Computed values

europium orthosilicate (Eu2SiO4) [Pnma] | DFT-HSE06 | calculated smallest direct gap 2.19 eV; vs lab value: Eu2SiO4 (P21/c): band gap 2.5 eV (295 K, optical absorption edge)
Sc6Pd7Al16 [Fm-3m] | r2SCAN+rVV10 | mean atomic volume 16.4 A^3/atom
CaZrGeO5 [P-1] | PBE0 | calculated energy gap 6.44 eV
Ca2AlNbO6(11-1) surface [P2_1/c] | DFT-r2SCAN | ionisation energy 5.41 eV
gadolinium ditelluride (GdTe2) [P4/nmm], (111) surface plane | DFT-r2SCAN | surface energy 0.37 J/m2
GdYPt [Pnma] | r2SCAN+rVV10 | total magnetic moment per atom 0.00 μ_B/atom
Fe5Co6Al(123) surface [Immm] | DFT-r2SCAN | surface energy 2.66 J/m2
PrAsTe(210) surface [Pnma] | r2SCAN+rVV10 | surface energy 0.88 J/m2
K2ZnSe2 [Ibam] | DD-r2SCANH with spin-orbit coupling | calculated energy gap 4.16 eV; vs lab value: band gap 3.4 eV (powder, diffuse reflectance)
Bi8CdGe7Se20 [P3m1] | r2SCAN+rVV10 | mean atomic volume 25.9 A^3/atom
double perovskite Sr2ScTaO6 [P2_1/c] | DFT-HSE06 | calculated smallest direct gap 5.16 eV | calculated band gap including spin-orbit coupling 5.06 eV
SrIn2Se4 [Fddd] | r2SCAN+rVV10 | shear modulus μ 19 GPa | Young's modulus 48 GPa
CeCrF6 [Fm-3m] | r2SCAN+U (remark: the magnetic order is undecided) | largest site-resolved magnetic moment 2.41 Bohr magnetons | net magnetization 0.00 T | magnetic energy difference ΔE = E_other − E_FM (lowest-energy other order) -1 meV per magnetic atom
GdGa4 [Imma] | DFT-r2SCAN | mean atomic volume 18.9 A^3/atom
KMo2SbO8(011) surface [P-1] | DFT-r2SCAN | ionisation energy 6.13 eV
perovskite KZnF3 [Pm-3m] | DFT-r2SCAN | heat of formation -2.84 eV/atom
ScZr3(0001) surface [P6_3/mmc] | r2SCAN+rVV10 | WF 4.19 eV
TbCoSi2 [Cmcm] | DFT-r2SCAN | mean atomic volume 16.1 A^3/atom; vs lab value: volume 16.33 Å³/atom (diffraction)
K4Sn3Se8(100) surface [Ccce] | r2SCAN+rVV10 | surface energy 0.26 J/m2
Sc2Ni3Ru(10-12) surface [P6_3/mmc] | DFT-r2SCAN | surface energy 2.03 J/m2
zirconium molybdate (ZrMo2O8) [C2/m] | DFT-HSE06 | calculated smallest direct gap 4.66 eV
Zr2Cu2Al [Cmmm] | DFT-r2SCAN | mean formation energy of a set of vacancies 1.78 eV
Y4BSe3 [Cmmm] | DFT-r2SCAN | crystallographic density D_x 5.43 g/cc | formation energy with respect to competing phases 12 meV atom⁻¹ | DOS at the Fermi level 0.25 per eV per atom
Cu3Au-type Pd3Sn(110) surface | DFT (LDA) | WF 4.90 eV